{"compound": "CuBa2LiO4", "space_group": "P4/mmm", "method": "HSEsol", "theoretical bandgap [eV]": 1.81}
{"compound": "BiIn4", "space_group": "P-3m1", "method": "WC+SOC", "theoretical bandgap [eV]": 0.00}
{"compound": "InCuSeS", "space_group": "Pmm2", "system": "superlattice period 1 + 1", "observed": "InCuSeS (alloy, I-42d): band gap = 1.2 eV", "method": "hybrid DFT (HSE06)", "theoretical bandgap [eV]": 0.92}
{"compound": "ordered Cd0.5Hg0.5O", "space_group": "Pmma", "system": "superlattice period 1 + 1", "method": "r2SCAN+D3(BJ)", "theoretical bandgap [eV]": 0.00}
{"compound": "SnPb2MgSe4", "space_group": "C2/m", "method": "DFT (LDA)", "theoretical bandgap [eV]": 0.26}
{"compound": "Zn2RhMn", "space_group": "P4/mmm", "method": "AM05", "theoretical bandgap [eV]": 0.00}
{"compound": "GeO2", "space_group": "I41/amd", "observed": "GeO2 (rutile, P42/mnm): band gap = 4.68 eV (10 K, optical absorption)", "method": "DFT (LDA)", "theoretical bandgap [eV]": 2.52}
{"compound": "V10PtRh", "space_group": "Pmma", "system": "2 + 2 superlattice", "method": "hybrid DFT (HSE06)", "theoretical bandgap [eV]": 0.00}
{"compound": "Ta3Ag", "space_group": "P4/mmm", "method": "DFT (r2SCAN)", "theoretical bandgap [eV]": 0.00}
{"compound": "NbSiAs", "space_group": "P4/nmm", "observed": "band gap = 0 eV (PbFCl type, a metal, no gap)", "method": "MGGAC", "theoretical bandgap [eV]": 0.00}
{"compound": "BiIn2CoLa", "space_group": "P4/mmm", "method": "hybrid DFT (HSE06)", "theoretical bandgap [eV]": 0.00}
{"compound": "Y6AlMgC2", "space_group": "P4/mmm", "system": "superlattice period 1 + 1", "method": "hybrid DFT (HSE06)", "theoretical bandgap [eV]": 0.00}